Within DFT-PBE, BaSnRu₂O₆ in Imm2 is found to have an electronic density of states near the Fermi level (within about 0.2 eV) of 0.636 states/eV per atom, a spin polarisation near the Fermi level of -17.39 % and a maximum local spin moment of 0.610 Bohr magnetons.

A15 Nb3Os in Pm-3n (-1% uniaxial strain along [001]) was studied in DFT-PBE, where its V/N equals 17.1 Å^3/atom. Experimentally, unstrained Nb3Os (Pm-3n) has a volume of 16.93 Å³/atom (diffraction).

Within vdW-DF-C09, Ni3Zn3Ge2 in Pmm2 (+2.25% shear strain between [001] and [010]) is found to have a computed energy band gap of 0.00 eV.

Within DFT (r2SCAN), Sc₂Se₃ in Pnma (under biaxial strain of -2% in the (100) plane) is found to have a unit-cell parameter a of 10.76 Å, a b-axis lattice constant of 3.710 Å, a lattice constant c of 10.42 Å, a theoretical density of 5.219 g/cm3, an average nearest-neighbor distance of 2.725 Å and a shortest Sc nearest-neighbour distance of 2.704 Å. In the lab, unstrained Sc2Se3 (Sc2S3 type, orthorhombic, Fddd) shows a density of 4.55 g/cm³ (298 K).

Within DFT-PBEsol, a sheet of YNbN2Br2 is found to have an E_form of -1.50 eV atom⁻¹.

Within SCAN, rutile WO₂ in P4₂/mnm (under biaxial strain of +1.6% in the (001) plane) is found to have an electronic density of states near the Fermi level (within about 0.2 eV) of 0.261 states/eV per atom, a total energy per atom referenced to zero strain of 12.24 meV atom⁻¹ and a ⟨σ∥⟩ (tension positive) of 11.44 GPa.

Within DFT (r2SCAN), Fe5Co6Pt2Ni in P4mm (remark: doubtful: it includes the strain energy of another functional's geometry) is found to have an E_form of -0.17 eV atom⁻¹.

Within RPBE, NbTe₂ in R3m (at the lattice parameters of MoTe₂) is found to have an electronic density of states near the Fermi level (within about 0.2 eV) of 1.082 states/eV per atom and a mean Fermi velocity ⟨vF⟩ of 2.056 10⁵ m/s.

CsSrBr₃ in P1 (external pressure of 1 GPa) was studied in DFT-PBE, where its V/N equals 41.5 Å^3/atom.

NaF in P63/mmc was studied in HSE06@PBE, where its computed energy band gap equals 7.77 eV. In experiments on NaF (Fm-3m), the optical gap is 10.6 eV (lowest absorption peak).

Within DFT-PBE, GeZr₂TiO₈ in P-4m2 (at the lattice parameters of HfZr₂TiO₈) is found to have an electron effective mass m* of 0.35 mₑ.

Within HSE06@PBE, an ultrathin sheet of ZrMo₂O₈ (+2% in-plane biaxial strain) is found to have a CBM depth below vacuum of 4.85 eV.